DFT results

| compound | space group | functional | V/N [Å3/atom] | experiment |
|---|---|---|---|---|
| Sn2SiGe2 | R3m, rhombohedral | r2SCAN | 26.9 | - |
| Gd3GaC | Pm-3m | PET-OMat-S (machine-learned potential) | 23.7 | - |
| wurtzite CdSe | P63mc | r2SCAN | 28.9 | volume = 28.05 Å³/atom (diffraction) |
| YScC | P2/m, monoclinic | r2SCAN | 20.5 | - |
| beta-NaS | - | PET-OMat-S (machine-learned potential) | 22.6 | NaS (R-3m): volume = 26.23 Å³/atom (diffraction) |
| K3BiF6 | R3 | SevenNet-l3i5 (machine-learned potential) | 20.9 | - |
| GeSi2C2Sn | P3m1, trigonal | r2SCAN-L | 15.7 | - |
| NiCu3In2 | P-3m1, trigonal | MACE-MPA-0 (machine-learned potential) | 14.8 | - |
| ZnCd3O8 | R-3, rhombohedral | PBEsol | 11.6 | - |
| MgBeGe2As4 | I-4, tetragonal | r2SCAN | 22.2 | - |
| LaH2I | R-3m | r2SCAN+D3(BJ) | 20.8 | - |
| SnGe3 | I-42d, tetragonal | HSE06 | 25.7 | - |
| Cs2Ca2AsSb | P4mm, tetragonal | LDA | 37.1 | - |
| CdPbSe2 | P4/mmm | PBEsol+SOC | 25.3 | - |
| HfTa3N4 | Pmmm, orthorhombic | PET-OMAD-S (machine-learned potential) | 10.6 | - |
| CaLa2Zn | P4mm, tetragonal | PET-MAD-S 1.6 (machine-learned potential) | 31.7 | - |